| Formula | Symmetry | Theory | Result | observed |
|---|---|---|---|---|
| Heusler ScPd2Sn | Fm-3m | the Boltzmann equation for a metal (on r²SCAN's electron-phonon coupling, with PBEsol's spin-orbit correction) | mean free path of electrons at 300 K in r2SCAN, with any correction for spin-orbit coupling 3.4 nm; phonon-limited resistivity at 300 K 49.83 μΩ cm; resistivity at 300 K of a square wire 8 nm wide in r2SCAN, with any correction for spin-orbit coupling 65.9 μΩ cm; Drude lifetime of the electrons at 300 K in r2SCAN, with any correction for spin-orbit coupling 4.9 fs; ratio of the highest to the lowest resistivity by direction in r2SCAN, with any correction for spin-orbit coupling 1.00; phonon-limited resistivity at 300 K along the best direction in r2SCAN, with any correction for spin-orbit coupling 49.83 μΩ cm | resistivity 86.38 μΩ cm (polycrystal, 300 K, ac van der Pauw four-probe) |
| Ti3B4 | Immm, No. 71 | phonons alone in r²SCAN, at 300 K | mean free path of electrons at 300 K in r2SCAN, with any correction for spin-orbit coupling 11.9 nm; phonon-limited resistivity at 300 K in r2SCAN, with any correction for spin-orbit coupling 13.03 μΩ cm | - |
| Zr2Ga | I4/mcm, No. 140 | phonons alone in r²SCAN, at 300 K | mean free path of electrons at 300 K in r2SCAN, with any correction for spin-orbit coupling 3.4 nm; phonon-limited resistivity at 300 K in r2SCAN, with any correction for spin-orbit coupling 38.75 μΩ cm | - |
| BeHfTe | Cmcm, No. 63 | the Boltzmann equation for a metal (on r²SCAN's electron-phonon coupling, with PBEsol's spin-orbit correction) | mean free path of electrons at 300 K in r2SCAN, with any correction for spin-orbit coupling 11.6 nm; phonon-limited resistivity at 300 K in r2SCAN, with any correction for spin-orbit coupling 32.10 μΩ cm; resistivity at 300 K of a square wire 8 nm wide in r2SCAN, with any correction for spin-orbit coupling 32.7 μΩ cm; Drude lifetime of the electrons at 300 K in r2SCAN, with any correction for spin-orbit coupling 17.1 fs; ratio of the highest to the lowest resistivity by direction 15.03; phonon-limited resistivity at 300 K along the best direction 19.72 μΩ cm | - |
| SrTa2Ir2 | I4/mmm, No. 139 | the Boltzmann equation for a metal (on r²SCAN's electron-phonon coupling, with PBEsol's spin-orbit correction) | mean free path of electrons at 300 K in r2SCAN, with any correction for spin-orbit coupling 8.7 nm; phonon-limited resistivity at 300 K in r2SCAN, with any correction for spin-orbit coupling 22.17 μΩ cm; resistivity at 300 K of a square wire 8 nm wide in r2SCAN, with any correction for spin-orbit coupling 35.1 μΩ cm; Drude lifetime of the electrons at 300 K 15.43 fs; ratio of the highest to the lowest resistivity by direction in r2SCAN, with any correction for spin-orbit coupling 2.10; phonon-limited resistivity at 300 K along the best direction in r2SCAN, with any correction for spin-orbit coupling 18.30 μΩ cm | - |
| A15 V3As | - | phonons alone in r²SCAN, at 300 K | mean free path of electrons at 300 K in r2SCAN, with any correction for spin-orbit coupling 3.7 nm; phonon-limited resistivity at 300 K in r2SCAN, with any correction for spin-orbit coupling 75.23 μΩ cm | - |
| PdBe2 | Fddd | phonons alone in r²SCAN, at 300 K | mean free path of electrons at 300 K in r2SCAN, with any correction for spin-orbit coupling 12.7 nm; phonon-limited resistivity at 300 K 11.04 μΩ cm | - |
| HfZrTi2P2 | I4mm, No. 107 | the Boltzmann equation for a metal (on r²SCAN's electron-phonon coupling, with PBEsol's spin-orbit correction) | mean free path of electrons at 300 K in r2SCAN, with any correction for spin-orbit coupling 9.7 nm; phonon-limited resistivity at 300 K 19.35 μΩ cm; resistivity at 300 K of a square wire 8 nm wide in r2SCAN, with any correction for spin-orbit coupling 30.8 μΩ cm; Drude lifetime of the electrons at 300 K in r2SCAN, with any correction for spin-orbit coupling 19.0 fs; ratio of the highest to the lowest resistivity by direction in r2SCAN, with any correction for spin-orbit coupling 3.93; phonon-limited resistivity at 300 K along the best direction in r2SCAN, with any correction for spin-orbit coupling 14.54 μΩ cm | - |
| Ti2BC | Cmcm | phonons alone in r²SCAN, at 300 K | mean free path of electrons at 300 K in r2SCAN, with any correction for spin-orbit coupling 7.5 nm; phonon-limited resistivity at 300 K in r2SCAN, with any correction for spin-orbit coupling 20.93 μΩ cm | - |
| Al2Ti5N3 | R-3m | phonons alone in r²SCAN, at 300 K | mean free path of electrons at 300 K in r2SCAN, with any correction for spin-orbit coupling 5.3 nm; phonon-limited resistivity at 300 K in r2SCAN, with any correction for spin-orbit coupling 42.27 μΩ cm | - |
| Ti4CO | I41md | phonons alone in r²SCAN, at 300 K | mean free path of electrons at 300 K in r2SCAN, with any correction for spin-orbit coupling 6.5 nm; phonon-limited resistivity at 300 K 37.25 μΩ cm | - |
| hexagonal WC | P-6m2 | the Boltzmann equation for a metal (on r²SCAN's electron-phonon coupling, with PBEsol's spin-orbit correction) | mean free path of electrons at 300 K in r2SCAN, with any correction for spin-orbit coupling 23.6 nm; phonon-limited resistivity at 300 K in r2SCAN, with any correction for spin-orbit coupling 15.07 μΩ cm; resistivity at 300 K of a square wire 8 nm wide in r2SCAN, with any correction for spin-orbit coupling 44.6 μΩ cm; Drude lifetime of the electrons at 300 K in r2SCAN, with any correction for spin-orbit coupling 39.5 fs; ratio of the highest to the lowest resistivity by direction in r2SCAN, with any correction for spin-orbit coupling 1.07; phonon-limited resistivity at 300 K along the best direction in r2SCAN, with any correction for spin-orbit coupling 14.41 μΩ cm | - |